Simulation summary

PBE gives YbCrMnBi2 [P3m1] (+1% biaxial strain in the (0001) plane) (remark: 4f levels left out) a calculated band gap of 0.0 eV.
LAK gives Ge2SiN4 [I-42d, tetragonal] (under biaxial strain of -2.25% in the (100) plane) a calculated band gap of 3.7 eV.
HSE06@PBE predicts that Pb2BiTaO6 [Pmm2] has a calculated band gap of 2.3 eV.
GW (G0W0 from PBEsol) predicts that ordered Mg0.5Zn0.5O [R3m, rhombohedral] (under biaxial strain of +0.5% in the (0001) plane) has a calculated band gap of 3.2 eV. Measurements on Mg0.5Zn0.5O (alloy, P63mc) find a band gap of 4.5 eV (film).
AM05 gives ZnMgPI [P3m1, trigonal] a calculated band gap of 1.0 eV.
r2SCAN predicts that Mn2LiTe4 [Fd-3m, cubic] (ferromagnetic (001) planes stacked antiferromagnetically) has a calculated band gap of 0.0 eV.
PBE predicts that Al2Li3 [R-3m, rhombohedral] (under biaxial strain of +3% in the (0001) plane) has a calculated band gap of 0.0 eV.
HSE06@PBE gives ordered GaTe0.5Se0.5 [P-3m1, trigonal] (under biaxial strain of -1% in the (0001) plane) a calculated band gap of 1.1 eV. Experiment gives GaTe0.5Se0.5 (alloy, monoclinic, C2/m) a band gap of 1.8 eV (nanostructure, photoluminescence).
PBE predicts that TiHfSiGe [Pmmm] has a calculated band gap of 0.0 eV.
LAK predicts that Al7Pd3 [Im-3m, cubic] has a calculated band gap of 0.0 eV.
PBEsol gives CuLa2O4 [Cmce, orthorhombic] a calculated band gap of 0.0 eV.
r2SCAN predicts that 3R-InCuO2 ((0001)-plane biaxial strain: +2.25%, cell clamped out of plane) has a calculated band gap of 0.5 eV.
MS2 gives Sn4AuIn4Ag [C2, monoclinic] a calculated band gap of 0.0 eV.
HSE06@PBE predicts that BiTlCs2Br6 [Fm-3m, cubic] (under biaxial strain of -1.5% in the (001) plane) has a calculated band gap of 2.0 eV.
LDA predicts that AlScGa2O6 [P1, triclinic] (under biaxial strain of +1.5% in the (100) plane) has a calculated band gap of 2.9 eV.
AM05 predicts that PtCoRu2Si8 [R-3m, rhombohedral] has a calculated band gap of 0.0 eV.